Calculated properties

Compound, Space group, System, experimental value, Theory, Result
SnInNi, Cm, -, -, LDA, average distance from the Ni site to its 8 nearest neighbors 2.633 Å
fluorite-type CuAl2, Fm-3m, at p = 10 GPa, CuAl2 (I4/mcm) at ambient pressure: volume 14.96 Å³/atom (diffraction), PBEsol, mean atomic volume 14.4 A^3/atom
rock-salt ZrC, -, -, "density 6.6 g/cm³ (cubic face-centered), a = 4.689 Å (NaCl type)", PBE, crystal density 6.561 g cm⁻³; mean nearest-neighbor separation 2.355 Å; unit-cell parameter a 4.710 Å; average distance from the Zr site to its 6 nearest neighbors 2.355 Å
TiMo2NbS8, P3m1, -, -, PBE+D3(BJ), unit-cell parameter a 3.222 Å; unit cell dimension c 23.80 Å; crystal density 4.574 g cm⁻³; mean nearest-neighbor separation 2.420 Å; shortest center-to-vertex distance in the S coordination polyhedron 2.401 Å; longest S–neighbour distance in the first coordination sphere 2.451 Å
PbBeF4, Pnma, at p = 2 GPa, -, LDA, calculated smallest direct gap 4.990 eV
Cu2ZnSiO4, P-3m1, -, -, rigid-ion Morse (force field), mean atomic volume 10.8 A^3/atom
SnGeSi4N8, Pm, (001) in-plane biaxial strain of +1.6%, -, GFN1-xTB (tight binding), electron effective mass m* 1.38 m₀
Hg2PCl, P3m1, -, -, PBEsol, ΔHf -0.16 eV/atom
ordered In0.75Ga0.25Se, Pm, uniaxial [100] strain of -1.2%, -, HSE06@PBE, calculated band gap 1.04 eV
NbTaSe5, I4mm, -, -, PBEsol, ΔHf -0.22 eV/atom
Zn3CuNi2, P4/mmm, (110) in-plane biaxial strain of -2%, -, PBEsol, unit-cell parameter a 2.672 Å; unit cell dimension c 9.708 Å; crystal density 9.044 g cm⁻³; mean nearest-neighbor separation 2.446 Å; shortest center-to-vertex distance in the Cu coordination polyhedron 2.510 Å; longest Cu–neighbour distance in the first coordination sphere 2.672 Å
half-Heusler FeNbSb, -, "+4.5% [001] uniaxial strain, lateral dimensions fixed", -, GW (G₀W₀@PBEsol), calculated smallest direct gap 0.776 eV
PtIrSi2, P21/m, (001) in-plane biaxial strain of -1.5%, -, PBE, longest Ir–neighbour distance in the first coordination sphere 3.043 Å; (001) out-of-plane strain 1.305 %
CaHgCl4, -, sheet, -, PW91, valence band maximum below the vacuum level 7.79 eV
Al2NP, P-6m2, -, -, r2SCAN, calculated band gap 0.74 eV
WTaN2, P3m1, uniaxial [0001] strain of +2%, -, LDA, mean atomic volume 12.0 A^3/atom